DFT results

AlAs6In6P [R3m]
functional: PBEsol
remark: doubtful
phonon thermal conductivity along the c-axis at 300 K: 9.979 W m⁻¹ K⁻¹

Ag2CdSSe3Si [Cm]
functional: PBEsol
polycrystalline shear wave velocity: 1.723 km/s
Debye temperature from elastic constants: 200.6 K

AlCu2Ga3O8 [R-3m]
functional: AM05+SOC
calculated band gap: 0.00 eV

Al2Mg2S2Se3 [P-3m1]
functional: PBEsol+D3(BJ)
ΔEf: -1.15 eV atom⁻¹

Al2Ga3InP6 [Pmm2]
functional: LDA
V/N: 20.8 A^3/atom

CrNbO6Sr2 [C2/m], at p = 2 GPa
functional: HSE06
remark: not the ground state; without LO-TO splitting
highest phonon wavenumber at q = 0 (without LO–TO splitting): 868 cm-1

Cs2H4Mg [I4/mmm]
functional: PBEsol
calculated band gap: 2.86 eV

PdTe2 [P-3m1], +2% uniaxial strain along [11-20], other dimensions held
functional: WC
N(E) within ~0.2 eV of EF: 0.487 states/eV per atom
mean Fermi velocity ⟨vF⟩: 6.217 10⁵ m/s

HfN4Sc3 [Cmmm]
functional: PBEsol
ΔEf: -2.10 eV atom⁻¹

AlAsGa3P3 [Amm2]
functional: r2SCAN
remark: without LO-TO splitting
highest phonon wavenumber at q = 0 (without LO–TO splitting): 438 cm-1

NbWMo4 [Cmmm]
functional: SevenNet-l3i5 (machine-learned potential)
GH: 50.90 GPa
E_VRH: 143.2 GPa
VRH Poisson's ratio: 0.407
speed of sound (longitudinal, polycrystalline): 5.379 km/s
polycrystalline shear wave velocity: 2.130 km/s
Debye temperature from elastic constants: 283.4 K

CuAu-type copper thiogallate
functional: rVV10
remark: doubtful: the gap is so narrow that the bands may be inverted
harmonic mean of the directional hole effective masses: 0.175 m₀
measured: CuGaS2 (I-42d): hole mass = 0.69 m_e (single crystal, Hall-effect analysis)

LaTlS2 [R-3m]
functional: vdW-DF3-opt1
V/N: 28.3 A^3/atom

ZrMoSi6 [P4/mmm]
functional: HSE06
magnetization M: 0.06 μB per atom

RhNi2Al3 [P4/mmm]
functional: HSE06
remark: doubtful: it includes the strain energy of another functional's geometry
ΔEf: -0.92 eV atom⁻¹

Bi2HfO6Pb [R3]
functional: HSE06
calculated band gap: 3.37 eV

Ti6HfAl [P-6m2], +1% biaxial strain in the (0001) plane, other dimensions held
functional: r²SCAN+SOC
N(E) within ~0.2 eV of EF: 0.833 states/eV per atom
ΔE vs. the undeformed cell: 2.959 meV/atom
direction-averaged in-plane stress σip (positive for tension): 2.623 GPa

Al2MgO6Zn2 [R3m]
functional: r2SCAN
lowest zone-centre optic mode frequency (negative when imaginary): 72.67 cm-1
mean high-frequency relative permittivity: 3.340
static refractive index n(0) averaged over directions: 1.827
Δn (ne − no): 0.009

TiMo2NbC4 [Pmm2]
functional: PBEsol
ΔEf: -0.40 eV atom⁻¹

SSeTe2W2 [Pm]
functional: r²SCAN+rVV10
ΔEf: -0.38 eV atom⁻¹

Sc2GaS [C2/m]
functional: MACE-MPA-0 (machine-learned potential)
V/N: 19.4 A^3/atom

Ir3Ni2 [C2/m]
functional: PBEsol
lowest zone-centre optic mode frequency (negative when imaginary): 132.7 cm-1

O2RbSb [C2/c]
functional: HSE06
calculated band gap: 3.27 eV

In5GaAl2O12 [P1]
functional: PBEsol
lowest zone-centre optic mode frequency (negative when imaginary): 106.7 cm-1
mean high-frequency relative permittivity: 4.418
static refractive index n(0) averaged over directions: 2.102

BaLa2Mn [R3m]
functional: MACE-MPA-0 (machine-learned potential)
V/N: 38.7 A^3/atom

hcp elemental lead, starting from hexagonal close packing
functional: r2SCAN
V/N: 31.0 A^3/atom
measured: volume = 29.31 Å³/atom (diffraction)

Cd4MgS5 [R3m]
functional: LDA
ΔEf: -0.86 eV atom⁻¹

Hf3Ni [P4/mmm]
functional: HSE06
bulk modulus: 120 GPa

MgSc8ZnZr2 [I4/mmm]
functional: r²SCAN+SOC
V/N: 23.2 A^3/atom

BiK2Rb [Fm-3m]
functional: r²SCAN+D3(BJ)
V/N: 39.1 A^3/atom

C3GeHf3Sn [Pmm2]
functional: LDA
N(E) within ~0.2 eV of EF: 0.461 states/eV per atom

MoNb2P4Ta [Pmm2]
functional: LDA
ΔEf: -0.99 eV atom⁻¹